Calculated properties

Formula	Symmetry	Case	Theory	Result	measured
ScRbO2	P63/mmc	-	DFT (PBEsol)	lowest optical phonon at the zone centre (negative if imaginary) -107.6 cm⁻¹	-
L21 MnFe2Si	-	[110], [001] shear strain component = +3.6%	DFT (PBEsol)	net moment 0.8 μB/atom	unstrained MnFe2Si (Fm-3m): saturation moment per atom 0.4625 μB (2 K, spontaneous magnetization)
W2TiB2	P4/mbm	-	MS1	density of states within about 0.2 eV of the Fermi level 0.213 states/eV per atom	-
ZnHfN2	I41/amd	-	DFT-LDA	volume 11 Å³/atom	-
Sc3RuAg2	P4/mmm	-	DFT (PBEsol)	density of states within about 0.4 eV of the Fermi level 0.729 states/eV per atom	-
BeHgMg2Se4	R3m	-	r2SCAN meta-GGA	lowest optical phonon at the zone centre (negative if imaginary) 22.84 cm⁻¹	-
Cs2CaH2F2	I4/mmm	-	DFT-LDA	mean electron mass 0.57 m_e	-
SnSTe	P-6m2	-	HSE06 hybrid DFT	density of states within about 0.2 eV of the Fermi level 0.496 states/eV per atom	-